Computed values

formula & symmetry & system & method & remark & result & measured \\
\hline
V$_{2}$CuCS$_{2}$ & P3m1 & - & r2SCAN & - & DOS near E$_{F}$ (about ±0.2 eV) 0.433 states/eV per atom; unscreened plasma energy averaged over polarisation directions 3.085 eV; bare in-plane plasma frequency ω$_{p}$,ab 3.574 eV; free-carrier plasma energy in the c direction 1.734 eV; product of resistivity and electron mean free path, averaged over directions 16.74 10⁻¹⁶ Ω m²; in-plane ρλ product 12.90 10⁻¹⁶ Ω m² & - \\
TiNb2Sb & Ama2 & - & PBEsol & - & DOS near E$_{F}$ (about ±0.2 eV) 1.166 states/eV per atom; Hill shear modulus 50.08 GPa; isotropic Young's modulus in the Voigt–Reuss–Hill (VRH) scheme 136.6 GPa; Poisson's ratio from the Hill-averaged bulk and shear moduli 0.363; longitudinal wave speed c$_{L}$ in a polycrystal 5.288 km/s; shear sound speed (polycrystalline) 2.449 km/s & - \\
HfTaV$_{2}$C$_{4}$ & Cmmm & - & SevenNet-l3i5 (machine-learned potential) & - & E$_{form}$ -0.52 eV atom⁻¹ & - \\
La2RhPd & P4/mmm & - & HSE06 & doubtful: it includes the strain energy of another functional's geometry & E$_{form}$ -0.85 eV atom⁻¹ & - \\
BiSAt & P21/m & - & r2SCAN+rVV10 & - & conduction-band effective mass 0.24 m_0 & - \\
TaTi$_{5}$C$_{3}$ & P31m & - & r2SCAN & - & D$_{calc}$ 6.338 g/cc; mean NN distance 2.121 Å; lattice constant a 5.305 Å; c-axis lattice parameter 4.904 Å; average distance from the Ta site to its 3 nearest neighbors 2.158 Å & - \\
MgSiP2 & Cm & - & TM & - & volume per atom 20.6 Å³ per atom & MgSiP2 (I-42d): volume 20.65 Å³/atom (diffraction) \\
Cu$_{2}$CdSnTe$_{3}$S & Cm & - & HISS & - & computed band gap 1.19 eV & - \\
SrNiZnGe$_{2}$ & I4mm & - & PBEsol & - & E$_{form}$ -0.42 eV atom⁻¹ & - \\
LiHTe & Ama2 & - & r2SCAN+D4 & without LO-TO splitting & top zone-centre optical mode 2085 1/cm & - \\
Sr$_{2}$TlInBrCl$_{5}$ & P1 & - & r2SCAN & - & average high-frequency dielectric constant 3.049; direction-averaged n(0) 1.746 & - \\
Sr3Al2O6 & I4/mmm & - & mBJ & - & orientationally averaged effective hole mass (harmonic average) 1.232 m_0 & - \\
Li2LaBiSe2S2 & P2/m & - & PBEsol & - & orientationally averaged effective hole mass (harmonic average) 0.340 m_0; Hill shear modulus 22.93 GPa; isotropic Young's modulus in the Voigt–Reuss–Hill (VRH) scheme 58.31 GPa; highest phonon frequency at q = 0 for the cell used in the calculation 278.4 1/cm; Poisson's ratio from the Hill-averaged bulk and shear moduli 0.271; longitudinal wave speed c$_{L}$ in a polycrystal 3.716 km/s & - \\
CaZrIr$_{2}$Al & I-4m2 & - & HSE06 & - & computed band gap 0.00 eV & - \\
Y$_{2}$Rh$_{2}$In & Immm & - & HSE06 & without LO-TO splitting & top zone-centre optical mode 198 1/cm & - \\
GeSiC$_{2}$ & R3m & +1% strain along [0001], no Poisson relaxation & HSE06 & - & computed E$_{g}$^dir 2.919 eV & - \\